Calculated properties

When the TiSi (010) surface [Cmmm] (10.3 Å film) is calculated with GGA-PBE, the electronic density of states near the Fermi level (within about 0.2 eV) is 0.704 states/eV per atom.
We ran AM05 on Ga substituting for Al in CuAlTe2 [I-42d] (1 in 8) (remark: doubtful: it includes the strain energy of another functional's geometry) and found that its substitution energy E_sub is 0.1 eV.
Experimentally, GaAs (F-43m) has a volume of 22.59 Å³/atom (diffraction). When zinc blende GaAs is calculated with GGA-PBEsol, the atomic volume is 23 Å³/atom.
When the (100) surface of Si2CGe [Pmn21] (11.7 Å film) is calculated with MACE-MPA-0 (machine-learned potential), the surface energy is 0.8 J/m².
We ran GGA-PBEsol on a (001) slab of Pt2GeSi (about 7 Å thick (on the ordered crystal's own axes), with V for the outermost Ge) and found that its E_vac − E_F is 4.7 eV.
When the (11-20) surface of HgZn2SeTe2 [P3m1] (6.4 Å film) is calculated with GGA-PBEsol, the avg. NN distance r_NN is 2.547 Å, the film thickness (nucleus to nucleus) is 5.118 Å and the smallest interatomic separation is 2.410 Å.
We ran DFT-LDA on MoSTe [R3m] and found that its formation enthalpy is -0.7 eV per atom.
We ran GGA-PBEsol on the YInN2 (110) surface [P4/mmm] (9.5 Å film) and found that its E_vac − E_F is 3.7 eV.
We ran GGA-PBE on the InSe (010) surface [Pnnm] (16.7 Å film) and found that its surface energy is 0.6 J/m².
When Al2NP [Pmc2_1] is calculated with r²SCAN, the computed band gap is 1.0 eV.
When In replacing Al in B2 ScAl [Pm-3m] (1 in 16) is calculated with GGA-PBE, the substitution energy E_sub is 0.2 eV.
We ran rVV10 on a free-standing 2D crystal of SnGeS2 [Pmc2_1] (5 layers) (remark: doubtful) and found that its conduction band minimum below the vacuum level is 3.4 eV.
When the neutral Pt vacancy (next to 4 Au and 8 Pt) in Pt5Au3 [I4/mmm] (32-atom cell) is calculated with GGA-PBE (remark: doubtful), the electronic density of states near the Fermi level (within about 0.4 eV) is 0.981 states/eV per atom.
Experiment gives undoped SiC (2H, P63mc) a band gap of 3.33 eV. We ran SCAN on Ge substituting for C in 2H-SiC [P63mc] (1 in 18) and found that its computed largest energy gap near the Fermi level is 1.985 eV and its computed energy separation between the highest filled and lowest empty states is 1.985 eV.
When face-centered cubic Al is calculated with r²SCAN, the electronic density of states near the Fermi level (within about 0.4 eV) is 0.384 states/eV per atom.
We ran GGA-PBEsol on the Zr4CrN5 (010) surface [Immm] (9.0 Å film) and found that its total magnetic moment per atom is 0.3 Bohr magnetons per atom.
We ran GGA-PBE on a (10-10) slab of BP (about 8 Å thick, with In for the outermost B) and found that its electronic density of states near the Fermi level (within about 0.2 eV) is 0.371 states/eV per atom.
We ran PBE+D3(BJ) on a sheet of LiInBr2I2 [P2/m] (1 layer) and found that its ionization energy is 6.7 eV.
We ran GGA-PBEsol on the neutral C vacancy (next to 2 C) in GeC3 [P-4m2] (32-atom cell) and found that its maximum atomic displacement in the host lattice is 0.329 Å.
We ran GGA-PBEsol on NiPt [R-3m] and found that its lattice parameter a is 2.679 Å, its lattice parameter c is 12.55 Å, its mass density is 16.20 g/cm³, its avg. NN distance r_NN is 2.602 Å and its smallest interatomic separation is 2.602 Å.
We ran GGA-PBEsol on SnGe3 [I-42d] and found that its formation enthalpy is 0.1 eV per atom.
When NiAl5 [Cmmm] is calculated with GGA-PBE, the lattice parameter a is 3.892 Å, the b is 11.81 Å, the lattice parameter c is 3.913 Å, the mass density is 3.575 g/cm³, the avg. NN distance r_NN is 2.703 Å and the smallest interatomic separation is 2.695 Å.
When In2GaAlO6 [P-6m2] is calculated with r²SCAN, the lattice parameter a is 3.292 Å and the lattice parameter c is 11.97 Å.
We ran revPBE on the (010) surface of Si2GeSn [Cm] (7.7 Å film) and found that its electronic density of states near the Fermi level (within about 0.2 eV) is 0.355 states/eV per atom.
When SnGe2Si5 [Amm2] is calculated with r²SCAN, the mass density is 3.749 g/cm³, the avg. NN distance r_NN is 2.400 Å, the lattice parameter a is 3.981 Å, the b is 7.975 Å, the lattice parameter c is 11.29 Å and the mean Ge–neighbor distance (4 nearest neighbors) is 2.456 Å.
When a free-standing 2D crystal of VCrO2Cl2 [Pmm2] (3 layers) is calculated with rev-vdW-DF2, the total magnetic moment per atom is 0.8 Bohr magnetons per atom.
When In5Al3As2Sb6 [Pm] is calculated with GGA-PBEsol, the lattice parameter a is 8.886 Å, the b is 4.431 Å, the lattice parameter c is 12.49 Å, the mass density is 5.184 g/cm³, the avg. NN distance r_NN is 2.642 Å and the angle β between the conventional lattice vectors a and c is 90.00 deg.
When a (111) slab of Ag (about 10 Å thick, with Sn for the outermost Ag) is calculated with r²SCAN (remark: doubtful), the electronic density of states near the Fermi level (within about 0.2 eV) is 0.476 states/eV per atom.
When the Fe2CoPd (110) surface [P4/mmm] (7.6 Å film) is calculated with GGA-PBEsol (remark: doubtful), the spin polarisation near the Fermi level is -55.89 %.
We ran GFN1-xTB (tight binding) on Al replacing Ge (site 2 of 4) in Ge4Si3C [R3m] (1 in 16) and found that its electronic density of states near the Fermi level (within about 0.4 eV) is 0.182 states/eV per atom.
We ran PET-OMat-S (machine-learned potential) on CoCuSi4 [R-3m] and found that its atomic volume is 14 Å³/atom.
We ran GGA-PBE on the neutral C vacancy in In2CN [R-3m] (28-atom cell) and found that its electronic density of states near the Fermi level (within about 0.4 eV) is 0.320 states/eV per atom.